In experiments on unstrained BaZrO3 (perovskite, Pm-3m), the band gap is 5.0 eV (powder, optical spectroscopy). With DFT-r2SCAN, we obtain for cubic perovskite BaZrO3 (-2.4% strain along [110], no Poisson relaxation) a calculated band gap of 3.60 eV. Calculations on KNiPS4 (P42/mnm) (+1% biaxial strain in the (001) plane) with DFT-r2SCAN yield a lattice constant a of 8.363 Å, a lattice constant c of 10.75 Å, a density of 2.271 g/cm³, a mean distance to the nearest neighbour of 2.249 Å, a shortest distance from P to its first shell of neighbours of 2.038 Å and a longest distance from P to its first shell of neighbours of 2.043 Å. With SevenNet-0 (machine-learned potential), we obtain for VNiGeSi (Pm) a formation energy of -0.34 eV per atom. With SevenNet-l3i5 (machine-learned potential), we obtain for MnZnO2 (P3m1) (under biaxial strain of +3% in the (0001) plane) a volume of 13.6 Å³ per atom. As measured, unstrained Zr2Ni (I4/mcm) has a volume of 18.47 Å³/atom (diffraction). Calculations on C16 Zr2Ni (I4/mcm) (under biaxial strain of +3% in the (100) plane) with DFT-r2SCAN yield a volume of 18.7 Å³ per atom. With DFT-PBEsol, we obtain for VTaGe2Si2 (C2) a volume of 14.4 Å³ per atom. Experimentally, unstrained TiFeO3 (ilmenite, R-3) has an ordered moment of 4 μB (for Fe). With DFT (LDA), we obtain for ilmenite TiFeO3 (R-3) (+2.4% biaxial strain in the (0001) plane, other dimensions held) a density of states within about 0.2 eV of the Fermi level of 0.395 states/eV per atom, a spin polarisation near the Fermi level of -100 %, a largest spin moment on one atom of 3.692 μB, an energy relative to the unstrained cell of 18.97 meV/atom and a mean in-plane stress, positive in tension of 12.17 GPa. Calculations on ordered Hg0.5Zn0.5Se (R3m) with DFT (LDA) yield a volume of 24.8 Å³ per atom. With PBE+D3, we obtain for MgCdZnO3 (P3m1) ([0001] axis strained uniaxially by +4.5%) a lowest optical phonon at the zone centre (negative if imaginary) of 49.47 cm⁻¹. With PBE+D3(BJ), we obtain for WMo3S3Se5 (P3m1) (under biaxial strain of +1.5% in the (0001) plane) (remark: doubtful) an electron effective mass of 0.71 electron masses. In the lab, SiTi (Pnma) shows a formation enthalpy of -145 kJ/mol (direct reaction calorimetry). Calculations on SiTi (I-4m2) with DFT-PBEsol yield a formation energy of -0.35 eV per atom. Calculations on InGa2AlO6 (R3) ((0001) plane strained biaxially by +2.4%, remaining dimensions unchanged) with HSE06@PBE yield a calculated smallest direct gap of 3.915 eV. Calculations on Hf2Zr2C3N (R-3m) ((0001) plane strained biaxially by +2.4%, remaining dimensions unchanged) with DFT-PBE yield a density of states within about 0.2 eV of the Fermi level of 0.168 states/eV per atom, an energy relative to the unstrained cell of 25.00 meV/atom and a mean in-plane stress, positive in tension of 12.66 GPa. Calculations on alpha-NaH2N ([001] axis strained uniaxially by +3%) with DFT-PBE (remark: doubtful) yield a hole mass (harmonic mean over directions) of 2.886 m_e. Calculations on CaF2-type CrO2 with LAK yield a largest spin moment on one atom of 2.351 μB. Calculations on HfZrAu2Al2 (P-62m) with WC yield a density of states within about 0.4 eV of the Fermi level of 0.456 states/eV per atom. Calculations on cooperite (PtS) with PET-OMat-S (machine-learned potential) yield an elastic constant C44 of 31.86 GPa, a Poisson's ratio (Hill average) of 0.363, a longitudinal speed of sound in a polycrystal of 3.985 km/s, a transverse speed of sound in a polycrystal of 1.849 km/s and an elastic Debye temperature of 232.2 K. Calculations on CoNiTe2 (P-3m1) with DFT-r2SCAN (remark: without LO-TO splitting) yield a highest zone-center phonon of 204 cm⁻¹. Calculations on BC2N (P222_1) (under biaxial strain of -0.8% in the (010) plane) with DFT-PBEsol yield an energy relative to the unstrained cell of 2.457 meV/atom and a mean in-plane stress, positive in tension of -8.089 GPa. When ZrHg3 (Pm-3m) is measured, a = 4.365 Å (X-ray powder diffraction). Calculations on ZrHg3 (Pm-3m) with DFT-PBE yield a density of 13.06 g/cm³, a mean distance to the nearest neighbour of 3.147 Å, a lattice constant a of 4.450 Å and a mean distance from the Hg site to its 12 nearest neighbours of 3.147 Å. With DFT-PBE, we obtain for InAlN2 (R3m) (+1.6% uniaxial strain along [0001]) a volume of 13.4 Å³ per atom. Calculations on Ti2TaNbW4 (P2/m) with DFT-PBEsol yield a lattice constant a of 2.770 Å, a lattice constant b of 8.971 Å, a lattice constant c of 5.254 Å, a density of 14.26 g/cm³, a mean distance to the nearest neighbour of 2.731 Å and a β of the conventional cell of 99.87 °. Calculations on InAuSb2 (P3m1) with DFT (LDA) yield a density of states within about 0.2 eV of the Fermi level of 0.582 states/eV per atom and a mean Fermi velocity of 5.965 10⁵ m/s. In the lab, unstrained Co0.75Mn0.25 (alloy, Fm-3m) shows an ordered moment of 0.6 μB (for Co, average moment). Calculations on MnCo3 (P4/mmm) (under biaxial strain of +1% in the (001) plane) with r2SCAN+rVV10 yield a density of states within about 0.2 eV of the Fermi level of 0.780 states/eV per atom, a mean Fermi velocity of 2.847 10⁵ m/s, a spin polarisation near the Fermi level of -64.11 % and a largest spin moment on one atom of 3.334 μB. As measured, TaC (face-centred cubic, Fm-3m) has a formation enthalpy of -144.8 kJ/mol. With DFT (LDA), we obtain for TaC (P-62m) a formation energy of -0.14 eV per atom. When ZrTiO4 (alloy, Pbcn) is measured, the band gap is 3.65 eV (diffuse reflectance at room temperature). With DFT-r2SCAN, we obtain for ZrTiO4 (I-4m2) a calculated band gap of 2.71 eV. Calculations on Hf2PdPtGeSi (Pmm2) with DFT-PBE yield a density of 11.02 g/cm³, a mean distance to the nearest neighbour of 2.636 Å, a lattice constant a of 4.318 Å, a lattice constant b of 4.330 Å, a lattice constant c of 6.118 Å and a mean distance from the Hf site to its 4 nearest neighbours of 2.649 Å. Calculations on ordered Al0.75Ga0.25P (P-43m) with GFN1-xTB (tight binding) yield a volume of 21.7 Å³ per atom. Calculations on Y2InGaO6 (P-6m2) with DFT-PBEsol yield a calculated smallest direct gap of 2.613 eV. With PET-OMat-S (machine-learned potential), we obtain for SnSi3Ge4 (P3m1) (+1% biaxial strain in the (11-20) plane) a volume of 24.3 Å³ per atom. Calculations on Ta3WC4 (R-3m) (+2% strain along [0001], no Poisson relaxation) with PET-MAD-S 1.6 (machine-learned potential) yield an energy relative to the unstrained cell of 5.351 meV/atom and a uniaxial stress, positive in tension of 7.879 GPa. With SevenNet-l3i5 (machine-learned potential), we obtain for ordered W0.5Mo0.5O3 (Cmm2) (+1.5% strain along [010], no Poisson relaxation) an energy relative to the unstrained cell of 1.984 meV/atom and a uniaxial stress, positive in tension of 2.828 GPa.